{"formula": "barium titanium selenide", "sg": "P6_3/mmc, hexagonal", "case": "[0001] axis strained uniaxially by +2%", "xc": "r²SCAN", "volume [Å³/atom]": 26.7}
{"formula": "HfZr2Pt4Ge4", "sg": "Immm, orthorhombic", "case": "external pressure of 6 GPa", "xc": "r²SCAN", "volume [Å³/atom]": 16.6}
{"formula": "CsRbK2Ca4P4", "sg": "I4mm, tetragonal", "xc": "SevenNet-l3i5 (machine-learned potential)", "volume [Å³/atom]": 33.0}
{"formula": "Fe3CoNi12", "sg": "P4/mmm, tetragonal", "xc": "GGA-PBEsol", "volume [Å³/atom]": 10.6}
{"formula": "Mg2RuCu", "sg": "P4/mmm, tetragonal", "xc": "HISS", "volume [Å³/atom]": 14.8}
{"formula": "Mg3WN4", "sg": "C2/m, monoclinic", "case": "(001) biaxial strain, ε = +1%", "xc": "GGA-PBEsol", "volume [Å³/atom]": 12.1}
{"formula": "Y3CuAg2Sn3", "sg": "P-62m, hexagonal", "xc": "PET-MAD-S 1.6 (machine-learned potential)", "volume [Å³/atom]": 22.6}
{"formula": "Zr2PdCu", "sg": "P4/mmm, tetragonal", "xc": "BEEF-vdW", "volume [Å³/atom]": 18.4}
{"formula": "CrFe2Ni5", "sg": "I4/mmm, tetragonal", "xc": "MEAM (force field)", "volume [Å³/atom]": 11.3}
{"formula": "Cd2Hg2S3Se", "sg": "Pm, monoclinic", "case": "(010) biaxial strain, ε = -1.5%", "xc": "DFT-LDA", "volume [Å³/atom]": 24.2}
{"formula": "AgBiF4", "sg": "Pmn2_1, orthorhombic", "xc": "DFT-LDA", "volume [Å³/atom]": 13.3}
{"formula": "Ba3Au2Zn2P4", "sg": "P-3m1, trigonal", "case": "external pressure of 6 GPa", "xc": "PET-OMat-S (machine-learned potential)", "volume [Å³/atom]": 22.9}
{"formula": "gadolinium trihydride", "sg": "P6_3/mmc, hexagonal", "case": "(0001) biaxial strain, ε = +1%", "experiment": "unstrained GdH3 (P-3c1): volume 10.13 Å³/atom (diffraction)", "xc": "PET-OMat-S (machine-learned potential)", "volume [Å³/atom]": 10.3}
{"formula": "Sr4SbAsBr2", "sg": "I-4m2", "xc": "r²SCAN", "volume [Å³/atom]": 34.9}
{"formula": "In2CS", "sg": "I-42d, tetragonal", "xc": "HSE", "volume [Å³/atom]": 20.6}
{"formula": "La2Fe2O3S2", "sg": "I4/mmm, tetragonal", "case": "ferromagnetic", "xc": "GGA-PBEsol", "volume [Å³/atom]": 15.2}
{"formula": "SrGeF", "sg": "R-3m, rhombohedral", "xc": "HSE", "volume [Å³/atom]": 21.0}
{"formula": "H8Ni3P2O12", "sg": "P21/c", "xc": "PBEsol+U", "volume [Å³/atom]": 8.1}
{"formula": "La2Ni3", "sg": "Cmce, orthorhombic", "experiment": "volume 19.68 Å³/atom (diffraction)", "xc": "MACE-MPA-0 (machine-learned potential)", "volume [Å³/atom]": 19.4}
{"formula": "Bi3Se4", "sg": "R-3m, rhombohedral", "case": "external pressure of 1 GPa", "experiment": "Bi3Se4 (R-3m) at ambient pressure: volume 29.67 Å³/atom (diffraction)", "xc": "r2SCAN+D3(BJ)", "volume [Å³/atom]": 28.3}
{"formula": "ScHfPd4Si2", "sg": "Amm2, orthorhombic", "xc": "HSE", "volume [Å³/atom]": 15.8}
{"formula": "hexagonal lanthanum oxysulfide", "experiment": "volume 19.70 Å³/atom (diffraction)", "xc": "CHGNet 0.3.0 (machine-learned potential)", "volume [Å³/atom]": 19.9}
{"formula": "Cr3Au7", "sg": "C2/m", "xc": "GGA-PBEsol", "remark": "not the ground state", "volume [Å³/atom]": 16.4}
{"formula": "Cd2SeTe", "sg": "P4/nmm, tetragonal", "xc": "rev-vdW-DF2", "volume [Å³/atom]": 25.7}
{"formula": "TiIn2AlO6", "sg": "R3, rhombohedral", "case": "(0001) biaxial strain, ε = +2%", "xc": "GGA-PBEsol", "volume [Å³/atom]": 11.0}
{"formula": "LaMn2Sn2", "sg": "I4/mmm, tetragonal", "xc": "GGA-PBEsol", "remark": "not the ground state", "volume [Å³/atom]": 22.4}
{"formula": "AgAuO2", "sg": "Cmcm, orthorhombic", "xc": "GGA-PBEsol", "volume [Å³/atom]": 14.6}
{"formula": "ScOs2", "sg": "Fd-3m, cubic", "xc": "HSE", "volume [Å³/atom]": 16.4}
{"formula": "BaAuZn", "sg": "Cmcm, orthorhombic", "xc": "GGA-PBEsol", "volume [Å³/atom]": 26.7}
{"formula": "Co4Ga3Al", "sg": "R-3m", "case": "at 6 GPa", "xc": "HSE", "volume [Å³/atom]": 11.0}
{"formula": "ZrPd6Bi", "sg": "P4/mmm, tetragonal", "xc": "rev-vdW-DF2", "volume [Å³/atom]": 17.0}
{"formula": "calcium digermanide", "sg": "P4_2/mnm, tetragonal", "xc": "GGA-PBEsol", "volume [Å³/atom]": 31.1}